formula, symmetry, case, theory, result, measured
CdZnTe2, P3m1, -, DFT (r2SCAN), a-axis lattice constant 4.465 Å; c lattice constant 22.14 Å, -
ZrHfN2, "P-6m2, hexagonal", -, DFT (r2SCAN), a-axis lattice constant 3.160 Å; c lattice constant 21.81 Å, -
GaIn2N3, "P3m1, trigonal", "cadmium substitutional on indium (site 4 of 4), 1 in 12", DFT (PBEsol), a-axis lattice constant 3.410 Å; c lattice constant 16.84 Å; avg. dopant–NN distance (4 neighbors) 2.191 Å; volume change per atom 0.131 %, -
A15 triniobium aluminide, "Pm-3n, cubic", "tin substitutional on aluminum, 1 in 8", DFT (r2SCAN), a-axis lattice constant 5.195 Å; avg. dopant–NN distance (12 neighbors) 2.964 Å; volume change per atom 0.913 %, -
CaY2Se4, "Fd-3m, cubic", -, DFT (PBEsol), a-axis lattice constant 11.86 Å; crystallographic density D_x 4.249 g cm⁻³; mean NN distance 2.805 Å; mean bond length at the Ca site for 4-fold coordination 2.790 Å, CaY2Se4 (Yb3Se4 type): density 4.47 g/cm³ (X-ray)
Hf2TiN3, C2/m, "C substituting for N (site 2 of 2), 1 in 15", DFT (PBEsol), a-axis lattice constant 5.421 Å; b 9.386 Å; c lattice constant 3.135 Å; avg. dopant–NN distance (6 neighbors) 2.184 Å; volume change per atom 0.506 %, -
W4S3Se5, "P3m1, trigonal", "arsenic substitutional on sulfur (site 3 of 3), 16.7% As", r²SCAN+D3(BJ), a-axis lattice constant 3.252 Å; c lattice constant 25.69 Å; avg. dopant–NN distance (3 neighbors) 2.560 Å; volume change per atom 0.358 %, -
Nb2Li16N8O, "R-3, rhombohedral", "carbon substitutional on nitrogen (site 1 of 2), 1 in 8", DFT (PBE), a-axis lattice constant 5.993 Å; c lattice constant 25.82 Å; avg. dopant–NN distance (8 neighbors) 2.184 Å; volume change per atom 2.157 %, -
FeRuZr2Se2, "R3m, rhombohedral", "arsenic substitutional on selenium (next to 3 Fe, 1 Ru and 6 Zr), 12.5% As", DFT (PBE), a-axis lattice constant 4.222 Å; c lattice constant 20.81 Å; avg. dopant–NN distance (10 neighbors) 2.799 Å; volume change per atom -0.037 %, -
Li3OCl (lithium oxychloride), "Pm-3m, cubic", -, DFT (r2SCAN), a-axis lattice constant 3.838 Å, a = 3.91 Å (antiperovskite)
B2PSb, "P3m1, trigonal", -, DFT (PBE), a-axis lattice constant 3.458 Å; c lattice constant 5.752 Å; crystallographic density D_x 4.860 g cm⁻³; mean NN distance 2.048 Å; shortest nearest-neighbor distance 1.960 Å, -
In4Sb3As, "P-43m, cubic", "nitrogen substitutional on arsenic, 1 in 4", DFT (PBE), a-axis lattice constant 6.448 Å; avg. dopant–NN distance (4 neighbors) 2.283 Å; volume change per atom -3.629 %, -
Ti2Zr3Si3, "P63/mcm, hexagonal", "niobium substitutional on zirconium, 1 in 12", DFT (PBE), a-axis lattice constant 7.791 Å; c lattice constant 5.316 Å; avg. dopant–NN distance (15 neighbors) 3.103 Å; volume change per atom -0.917 %, -
Si6CGe5, Pmm2, "Sb substituting for Si (site 2 of 4), 1 in 12", DFT (PBE), a-axis lattice constant 3.932 Å; b 11.54 Å; c lattice constant 5.394 Å; avg. dopant–NN distance (4 neighbors) 2.596 Å; volume change per atom 3.363 %, -
TaNbS2Se2, P3m1, "As substituting for S (next to 3 Nb), 25% As", PBE+D3(BJ), a-axis lattice constant 3.334 Å; c lattice constant 12.51 Å; avg. dopant–NN distance (3 neighbors) 2.728 Å; volume change per atom -0.202 %, -
GaInS3, "P1, triclinic", -, DFT (PBE), a-axis lattice constant 3.808 Å; b 7.378 Å; c lattice constant 8.269 Å, -
Cd2SSe, "R-3m, rhombohedral", "arsenic substitutional on selenium, 1 in 7", DFT (PBE), a-axis lattice constant 3.960 Å; c lattice constant 19.64 Å; avg. dopant–NN distance (6 neighbors) 2.819 Å; volume change per atom -0.051 %, -
FePdB2, Pmn21, -, DFT (PBE), a-axis lattice constant 3.153 Å; b 5.637 Å; c lattice constant 4.102 Å; crystallographic density D_x 8.377 g cm⁻³; mean NN distance 1.995 Å; mean bond length at the Pd site for 7-fold coordination 2.381 Å, -
SnCa2P2Cl2, "Pm, monoclinic", -, DFT (PBEsol), a-axis lattice constant 7.333 Å; b 4.023 Å; c lattice constant 12.31 Å; lattice angle β of the conventional cell 95.03 °, -
Bi2Se3 (bismuth selenide), "Pnma, orthorhombic", "chromium substitutional on bismuth (site 1 of 2), 12.5% Cr", PBE+D3(BJ), a-axis lattice constant 11.62 Å; b 4.013 Å; c lattice constant 11.48 Å; avg. dopant–NN distance (7 neighbors) 2.859 Å; volume change per atom -2.493 %, -
Sb2SeTe2, "R3m, rhombohedral", -, PBE+D3(BJ), a-axis lattice constant 4.195 Å; c lattice constant 29.07 Å; crystallographic density D_x 6.496 g cm⁻³; mean NN distance 2.954 Å; mean spacing of neighbouring layers 9.688 Å, -
TaNbSe2Te2, P-6m2, "Al substituting for Nb, 1 in 4", PBE+D3(BJ), a-axis lattice constant 3.537 Å; c lattice constant 13.00 Å; avg. dopant–NN distance (6 neighbors) 2.629 Å; volume change per atom 0.722 %, -
KICl2 (potassium dichloroiodate), "P21/c, monoclinic", -, DFT (PBEsol), a-axis lattice constant 8.354 Å; b 10.91 Å; c lattice constant 12.04 Å, -
MoAs, P63/mmc, -, DFT (PBEsol), a-axis lattice constant 3.312 Å; c lattice constant 13.34 Å; crystallographic density D_x 8.953 g cm⁻³; mean NN distance 2.535 Å; shortest nearest-neighbor distance 2.532 Å, -
HgCuNaI4, "P222, orthorhombic", -, DFT (PBE), a-axis lattice constant 6.371 Å; b 6.370 Å; c lattice constant 7.165 Å; crystallographic density D_x 4.538 g cm⁻³; mean NN distance 2.738 Å; mean bond length at the Na site for 4-fold coordination 3.093 Å, -
Al2NP, "R3m, rhombohedral", -, DFT (PBE), a-axis lattice constant 3.483 Å; c lattice constant 17.48 Å, -
Na2IrO3, C2/m, -, DFT (PBE), a-axis lattice constant 5.540 Å; b 9.571 Å; c lattice constant 5.643 Å; lattice angle β of the conventional cell 109.5 °, "a = 5.427, b = 9.395, c = 5.614 Å (monoclinic honeycomb, single crystal, x-ray diffraction, on the paper's own axes)"
RbNa2BO3, Pmmn, "Ge substituting for B, 1 in 4", DFT (r2SCAN), a-axis lattice constant 5.737 Å; b 6.235 Å; c lattice constant 5.637 Å; avg. dopant–NN distance (3 neighbors) 1.767 Å; volume change per atom 6.048 %, -
HfTiO4, P2/c, "Bi substituting for Ti, 16.7% Bi", DFT (PBEsol), a-axis lattice constant 5.525 Å; b 5.514 Å; c lattice constant 5.850 Å; avg. dopant–NN distance (6 neighbors) 2.180 Å; volume change per atom 3.755 %, -
Ga4N2PAs, "P3m1, trigonal", -, DFT (PBE), a-axis lattice constant 3.597 Å; c lattice constant 11.92 Å, -
SnSiGe2, P3m1, -, DFT (PBEsol), a-axis lattice constant 4.127 Å; c lattice constant 20.26 Å, -
AuK5Sb2, "R-3m, rhombohedral", -, DFT (PBE), a-axis lattice constant 5.973 Å; c lattice constant 29.03 Å; crystallographic density D_x 3.532 g cm⁻³; mean NN distance 3.251 Å; shortest nearest-neighbor distance 2.677 Å, -